Computed values

SCAN run on Hf3TiC2N2 (space group P4mm) finished: DOS near EF (about ±0.2 eV) = 0.234 states/eV per atom
GGA-PBE run on Hf2CrN3 (space group P-3m1) finished: DOS near EF (about ±0.2 eV) = 0.316 states/eV per atom, spin polarisation in the vicinity of the Fermi level = -7.23 %, maximum local spin moment = 1.956 μ_B
r²SCAN run on B20 RuGe (space group P213) finished: calculated E_gap = 0.2 eV; vs lab value: band gap 0.15 eV (B20 cubic, ceramic, electrical resistivity)
rev-vdW-DF2 run on WMoSTe3 (space group P3m1), ε_[11-20] = -2%, uniaxial finished: a = 3.428 Å, unit-cell edge length c = 13.72 Å, mass density = 8.362 g/cm³, ⟨dNN⟩ = 2.624 Å, minimum first-shell coordination distance d_min of S = 2.448 Å, maximum first-shell S–neighbour separation r_max = 2.465 Å